crystal, space group, theory, result, experiment
monoclinic BiAs₃Se₆, #11, HSE06, calculated minimum direct band gap 1.18 eV; calculated band-gap energy (incl. SOC) 0.87 eV; calculated smallest direct gap including spin–orbit coupling (SOC) 1.02 eV, -
trigonal Mn₄B₂S₆O₂₅, #147, HSE06, calculated minimum direct band gap 6.62 eV, -
C11H10MoNO4Pt, P-1, HSE06, calculated minimum direct band gap 2.46 eV; calculated band-gap energy (incl. SOC) 2.45 eV; calculated smallest direct gap including spin–orbit coupling (SOC) 2.47 eV, -
Rb2PuF6, P-3m1, HSE06, calculated minimum direct band gap 3.96 eV, -
tetragonal Ba₂YO₃Br, #129, HSE06, calculated minimum direct band gap 4.96 eV; calculated band-gap energy (incl. SOC) 4.92 eV, -
monoclinic Tl₅At₂F₃, #12, HSE06, calculated minimum direct band gap 2.54 eV; calculated band-gap energy (incl. SOC) 1.55 eV; calculated smallest direct gap including spin–orbit coupling (SOC) 2.01 eV, -
Rb3Ba2PuO6, C2/m, r2SCAN, calculated minimum direct band gap 1.34 eV; calculated band-gap energy (incl. SOC) 1.31 eV, -
orthorhombic Na₂CoF₄, #55, HSE06, calculated minimum direct band gap 5.08 eV, -
triclinic C₁₆H₈F₆O₆S₂, #2, HSE06, calculated minimum direct band gap 2.53 eV; calculated band-gap energy (incl. SOC) 2.53 eV, -
Tl2PbPaCl8, Pmmm, r2SCAN+rVV10, calculated minimum direct band gap 0.90 eV; calculated band-gap energy (incl. SOC) 0.76 eV, -
monoclinic C₆H₈O₃, #14, HSE06, calculated minimum direct band gap 5.27 eV; calculated band-gap energy (incl. SOC) 5.27 eV, -
triclinic ReTcS₄, #2, HSE06, calculated minimum direct band gap 1.60 eV; calculated band-gap energy (incl. SOC) 1.51 eV; calculated smallest direct gap including spin–orbit coupling (SOC) 1.55 eV, -
gunningite (ZnSO₄·H₂O), -, HSE06, calculated minimum direct band gap 6.63 eV; calculated band-gap energy (incl. SOC) 6.62 eV, -
monoclinic AgICl₂, #12, HSE06, calculated minimum direct band gap 1.69 eV; calculated band-gap energy (incl. SOC) 1.67 eV; calculated smallest direct gap including spin–orbit coupling (SOC) 1.68 eV, -
trigonal KSr₂IrH₈, #164, HSE06, calculated minimum direct band gap 3.98 eV; calculated band-gap energy (incl. SOC) 2.91 eV; calculated smallest direct gap including spin–orbit coupling (SOC) 4.00 eV, -
monoclinic C₄H₈N₂O₃, #4, HSE06, calculated minimum direct band gap 6.14 eV; calculated band-gap energy (incl. SOC) 5.97 eV, "optical gap = 4.95 eV (powder, 300 K, optical absorption onset)"